Simulation summary

Within MEAM (force field), zinc-blende carborundum (uniaxial strain ∥ [001]: -0.5%) is found to have a volume of 10 Å3/atom. Experiment gives unstrained SiC (F-43m) a volume of 10.35 Å³/atom (diffraction).